{"formula": "CoPO₄·H₂O", "sg": "C2/c", "xc": "r²SCAN+U", "formation energy per atom [eV/atom]": -1.68}
{"formula": "Ga2O(SO4)F2", "sg": "Cc", "xc": "r2SCAN", "formation energy per atom [eV/atom]": -1.97}
{"formula": "Al₂CeSi₂", "sg": "P-3m1", "xc": "r2SCAN", "formation energy per atom [eV/atom]": -0.42}
{"formula": "AuNa₂KO₂", "sg": "Pnnm", "xc": "r2SCAN", "formation energy per atom [eV/atom]": -1.21}
{"formula": "tetragonal SnZnNa₂S₄", "xc": "HSE06", "formation energy per atom [eV/atom]": -0.94}
{"formula": "ScCo₂KS₄", "sg": "P-3m1", "xc": "r2SCAN", "formation energy per atom [eV/atom]": -1.21}
{"formula": "Al₃Mn₂Si", "sg": "C2", "xc": "PBE", "formation energy per atom [eV/atom]": -0.26}
{"formula": "Ag₂ScLuSi₂", "sg": "P-6m2", "xc": "r2SCAN", "formation energy per atom [eV/atom]": -0.47}
{"formula": "MnLi₂F₄", "sg": "R3m", "xc": "PBE", "formation energy per atom [eV/atom]": -2.64}
{"formula": "Ni₆SiAs₂", "sg": "P-62m", "xc": "PBE", "formation energy per atom [eV/atom]": -0.35}
{"formula": "Cs2O", "sg": "Pnma", "xc": "r²SCAN+rVV10", "formation energy per atom [eV/atom]": -1.16, "lab value": "Cs2O (R-3m): formation enthalpy = -82.1 kcal/mol (298 K)"}
{"formula": "Mn₄Si₃C", "sg": "P-43m", "xc": "r2SCAN", "formation energy per atom [eV/atom]": 0.52}
{"formula": "AuCaLi", "sg": "F-43m", "xc": "r2SCAN", "formation energy per atom [eV/atom]": -0.48}
{"formula": "InRu₂Pa₂", "sg": "P4/mbm", "xc": "r2SCAN", "formation energy per atom [eV/atom]": -0.54}
{"formula": "PdBa₈Te₅O₂₄", "sg": "R3m", "xc": "r2SCAN", "formation energy per atom [eV/atom]": -2.04}
{"formula": "cubic perovskite sodium magnesium fluoride", "xc": "HSE06", "formation energy per atom [eV/atom]": -3.33, "lab value": "NaMgF3 (Pnma): formation enthalpy = -1702 kJ/mol (powder, 298 K, precipitation calorimetry)"}
{"formula": "AuPtK₃C₄", "sg": "P6₃mc", "xc": "r2SCAN", "formation energy per atom [eV/atom]": -0.01}
{"formula": "Ba₂RaBr₆", "sg": "Immm", "xc": "r²SCAN+rVV10", "formation energy per atom [eV/atom]": -2.52}
{"formula": "La2CoPtO6", "sg": "P21/c", "xc": "r²SCAN+U", "formation energy per atom [eV/atom]": -2.48}
{"formula": "Co₄Mn₄N", "sg": "P4/mmm", "xc": "r2SCAN", "formation energy per atom [eV/atom]": -0.15}
{"formula": "Au2TiIn", "sg": "Fm-3m", "xc": "r2SCAN", "formation energy per atom [eV/atom]": -0.34}
{"formula": "Ti₂AgS₄", "sg": "Fd-3m", "xc": "r2SCAN", "formation energy per atom [eV/atom]": -1.26}
{"formula": "MgCoTe₂O₆", "sg": "Pmc2₁", "xc": "r²SCAN+U", "formation energy per atom [eV/atom]": -1.59}
{"formula": "orthorhombic FeMnP", "sg": "Pnma", "xc": "PBE", "formation energy per atom [eV/atom]": -0.56}
{"formula": "Ba3ZnMn2O6", "sg": "C2", "xc": "r2SCAN", "formation energy per atom [eV/atom]": -2.36}
{"formula": "GaEuBS₄", "sg": "Ama2", "xc": "r2SCAN", "formation energy per atom [eV/atom]": -1.18}
{"formula": "ScB2CO6", "sg": "P-1", "xc": "r2SCAN", "formation energy per atom [eV/atom]": -2.45}
{"formula": "PdLiAs", "sg": "P6₃/mmc", "xc": "PBE", "formation energy per atom [eV/atom]": -0.55}
{"formula": "SrRa₂TeF₄", "sg": "P4/mmm", "xc": "r²SCANh", "formation energy per atom [eV/atom]": -3.64}
{"formula": "Ru₄Co₃CuO₁₂", "sg": "Im-3", "xc": "PBE+U", "formation energy per atom [eV/atom]": -1.11}
{"formula": "VTiAgSe₄", "sg": "P2/m", "xc": "r²SCAN+rVV10", "formation energy per atom [eV/atom]": -0.91}
{"formula": "Au₂Ca", "sg": "Imma", "xc": "r2SCAN", "formation energy per atom [eV/atom]": -0.76}